[r2SCAN] ordered Ta3W1.5Mo0.5 [P21/m]: bulk modulus = 241 GPa
[r2SCAN] lanthanum orthoantimonate [P21/c]: electronic permittivity by r2SCAN = 4.16
[r2SCAN+U] K2Fe2O7B2 [P321]: density = 2.82 g/cm³, energy above competing phases = 18 meV/atom
[r2SCAN+U] GeMoO4 [I41md]: computed least direct gap = 0.99 eV
[r2SCAN] SnRh4Ti4Sb3 [P-43m]: density = 7.90 g/cm³, energy above competing phases = 20 meV/atom, cohesive energy = 5.14 eV/atom, states at Fermi level = 0.67 per eV per atom
[HSEsol] ordered CuGaTe1.5Se0.5 [C2]: volume = 25.3 Å³ per atom
[r2SCAN+rVV10] SnMgK2S4 [C2], spin-unpolarized: energy of formation = -1.24 eV per atom
[r2SCAN+rVV10] Hf4B3C2 [Cmcm]: computed band gap = 0.00 eV
[r2SCAN] NbSn [P213]: mean energy of a set of vacancies = 2.11 eV
[HSE06 with spin-orbit coupling where it matters, averaged at 300 K, over all directions] AlMg2CuSe4 [Pmn21], carriers: holes: mean hole mass in HSE06 = 1.73 mₑ
[G0W0 from r2SCAN (with r2SCAN's spin-orbit coupling added)] Mg2NbN3 [C2/c]: computed least direct gap by G0W0 with spin-orbit coupling = 2.54 eV, computed excess of the least direct gap over the band gap by G0W0 with spin-orbit coupling = 0.54 eV
[r2SCAN] Hf8C2N3(310) slab [C2/m]: surface energy = 2.44 J/m²
[r2SCAN] Rh6NbMg5 [P-3m1]: energy of formation = -0.57 eV per atom
[r2SCAN] β-HfMo2O8 [C2/c]: bulk modulus = 107 GPa
[r2SCAN+rVV10] AgHg2GaSe4 [I-4]: shear modulus = 14 GPa, Young's modulus = 40 GPa
[r2SCAN+U] monoclinic iron(III) phosphate [P21/c]: bulk modulus = 59 GPa [experiment: FePO4 (P3121): bulk modulus 24.2 GPa (high-pressure neutron powder diffraction)]
[r2SCAN] MoYBa2O6 [Fm-3m]: largest atomic moment = 0.52 μB, magnetisation = 0.08 T, size of the spin polarisation at Fermi level = 100 %, lead of parallel spins over the best other order = 25 meV per magnetic atom
[HSE06] BeZnGe2N4 [Pc]: computed band gap = 3.94 eV
[r2SCAN] Ru7W [P-6m2]: elongation of the equilibrium shape = 1, flatness of the equilibrium shape = 1.03, share of the equilibrium shape on its main form of face = 34 %, mean surface energy of the equilibrium shape = 3.09 J/m², formation energy of a 5 nm particle = 0.295 eV per atom, sphericity of the equilibrium shape = 0.95
[the study of doping limits (r2SCAN+rVV10, against HSE06's band edges)] ordered Hg0.25Zn0.75S [P-43m]: n-type doping limit below the conduction-band bottom = 0.30 eV, p-type doping limit above the valence-band top = -0.15 eV, lower doping limit = -0.15 eV
[rev-vdW-DF2] 1T-MoS2 [P-3m1], (10-12) surface (remark: perhaps lowered by a distortion): surface energy = 0.36 J/m²
[r2SCAN] Sr3Ga2As4 [C2/c], (10-1) surface: surface energy = 0.46 J/m²
[r2SCAN] InPt3Mg2 [Cmmm]: energy of formation = -0.81 eV per atom
[r2SCAN+rVV10] Sc2Te [C2/m]: volume = 23.8 Å³ per atom